Simulation summary

With DFT (r2SCAN), we obtain for rhombohedral silver gold selenide Ag3AuSe2 (R-3c) an E_form of -0.10 eV per atom. As measured, Ag3AuSe2 (I4132) has a formation enthalpy of -77.17 kJ/mol (powder, 298.15 K, EMF of solid-state galvanic cells).
Calculations on tetragonal yttrium gold phosphide YAu3P (P4mm) with DFT (PBEsol) yield an E_form of -0.55 eV per atom.